Computed values

Y3Np2Au2In4 (space group Pbam)
functional: r2SCAN meta-GGA
remark: the magnetic order is undecided
magnetic moment per atom: 0.8 μ_B/atom

BaCo4S4 (space group Cmmm)
functional: r2SCAN meta-GGA
density: 4.60 g/cm³
formation energy with respect to competing phases: 56 meV atom⁻¹
cohesive energy of the solid: 4.46 eV atom⁻¹
density of states at the Fermi level: 0.41 per eV per atom

cubic europium platinum germanide (EuPtGe) (space group No. 198)
functional: r2SCAN meta-GGA
magnetic moment per atom: 2.3 μ_B/atom

K2GeBr6 (space group Fm-3m)
functional: DD-r²SCANH with spin-orbit coupling
calculated bandgap energy: 2.4 eV

Mg7Co3O9 (space group P4/mmm)
functional: r2SCAN meta-GGA
remark: the magnetic order is undecided
highest magnetic moment on any atom: 2.33 μB
magnetization: 0.45 T
abs(P(EF)): 100 %
energy of the lowest non-ferromagnetic order relative to the ferromagnetic state: 0.0 meV per magnetic atom

W2B (space group Pnma)
functional: GGA-PBE
E_f: -0.2 eV atom⁻¹
measured: W2B (tetragonal C16 CuAl2-type, I4/mcm): formation enthalpy = -65.3 kJ/mol (298 K)

MnCrO4 (space group Cmmm)
functional: r²SCAN+rVV10
mean atomic volume: 9 Å³ per atom
measured: MnCrO4 (Cmcm): volume = 12.84 Å³/atom (298 K, diffraction)

half-Heusler SnRhTa
functional: r²SCAN+rVV10
density: 11.55 g/cm³
formation energy with respect to competing phases: -94 meV atom⁻¹
cohesive energy of the solid: 6.34 eV atom⁻¹

tetragonal intermetallic Au4In3Sn5 (space group No. 115)
functional: r2SCAN meta-GGA
E_f: -0.1 eV atom⁻¹

orthorhombic perovskite InBiO3 (space group No. 33)
functional: r2SCAN meta-GGA
density: 8.72 g/cm³
formation energy with respect to competing phases: 29 meV atom⁻¹
cohesive energy of the solid: 4.18 eV atom⁻¹

orthorhombic HgAgTlTeSe (space group No. 62)
functional: r²SCAN+rVV10
magnetic moment per atom: 0.0 μ_B/atom

cubic cesium thallium fluoride (CsTl2F6) (space group No. 225), treated as non-magnetic
functional: r2SCAN meta-GGA
mean atomic volume: 20 Å³ per atom

orthorhombic sodium titanium chloride (Na3TiCl6) (space group No. 51)
functional: r2SCAN meta-GGA
E_f: -2.0 eV atom⁻¹

tetragonal FeLi3Se2I2 (space group No. 115)
functional: r²SCAN+rVV10
density: 3.84 g/cm³
formation energy with respect to competing phases: 34 meV atom⁻¹
cohesive energy of the solid: 3.29 eV atom⁻¹

cubic chromium antimonide (CrSb3) (space group No. 204)
functional: r2SCAN meta-GGA
mean atomic volume: 27 Å³ per atom

hexagonal chromium vanadium sulfide (CrVS3) (space group No. 182)
functional: r2SCAN meta-GGA
density: 3.91 g/cm³
formation energy with respect to competing phases: 62 meV atom⁻¹
cohesive energy of the solid: 4.48 eV atom⁻¹
density of states at the Fermi level: 0.25 per eV per atom

monoclinic CoCrO5P (space group No. 15)
functional: r2SCAN meta-GGA
mean atomic volume: 11 Å³ per atom

RbSc2F7 (space group P4/mmm)
functional: r2SCAN meta-GGA
E_f: -4.0 eV atom⁻¹

hexagonal tungsten cobalt phosphide (WCoP2) (space group No. 194)
functional: r2SCAN meta-GGA
mean atomic volume: 13 Å³ per atom

NaSc(CO3)2 (space group R-3), no spin
functional: r2SCAN meta-GGA
mean atomic volume: 11 Å³ per atom

tetragonal AgK2AsSe4 (space group No. 121)
functional: HSE06 hybrid DFT
calculated bandgap energy: 1.5 eV

tetragonal neptunium plutonium oxide (NpPuO4) (space group No. 123)
functional: r2SCAN meta-GGA
mean discharge potential against lithium with a lower cut-off of 0.05 V: 0.25 V
gravimetric Li capacity (0.05 V lower cut-off): 393 mAh/g
relative volume change upon reaction with lithium down to 0.05 V: 75 %

WF3 (space group R-3c)
functional: r2SCAN meta-GGA
magnetic moment per atom: 0.0 μ_B/atom

YOBr (space group P4/nmm)
functional: derived from G0W0 with the Bethe-Salpeter equation (from r²SCAN)
calculated abs(Eg,opt − 5.2 eV): 1.13 eV

orthorhombic nickel platinum oxide (Ni2PtO4) (space group No. 65), element: Ni
functional: PBEsol+U+V (U and V by linear response)
PBEsol+U+V max. site moment: 1.70 μB

β-VTl3O4 (space group No. 44)
functional: GGA-PBE
density: 7.10 g/cm³
formation energy with respect to competing phases: 17 meV atom⁻¹
cohesive energy of the solid: 4.53 eV atom⁻¹

rhombohedral manganese titanium oxide (Mn2TiO4) (space group No. 160)
functional: r²SCAN+U
mean atomic volume: 12 Å³ per atom
measured: Mn2TiO4 (Fd-3m): volume = 11.67 Å³/atom (diffraction)

rhombohedral actinium nickel cobalt oxide (Ac2NiCoO6) (space group No. 148)
functional: r²SCAN+U
FM stabilisation energy with both spin configurations on a common structure: 72.8 meV per magnetic atom
change in E_AFM − EFM per 1% volume expansion: -0.46 meV per magnetic atom
volume change on going from antiparallel to parallel spin order: -0.07 %
ratio of magnetic moment magnitudes, parallel to antiparallel spin order: 1.07

monoclinic cesium potassium silicide (CsKSi2) (space group No. 15)
functional: r2SCAN meta-GGA
magnetic moment per atom: 0.0 μ_B/atom

monoclinic platinum tin silicide (Pt2SnSi) (space group No. 14)
functional: r2SCAN meta-GGA
E_f: -0.6 eV atom⁻¹

orthorhombic magnesium iron chromium oxide (MgFeCrO4) (space group No. 74)
functional: GGA-PBE
mean atomic volume: 10 Å³ per atom

rhombohedral LaTiB2O6 (space group No. 148)
functional: r2SCAN meta-GGA
magnetic moment per atom: 0.1 μ_B/atom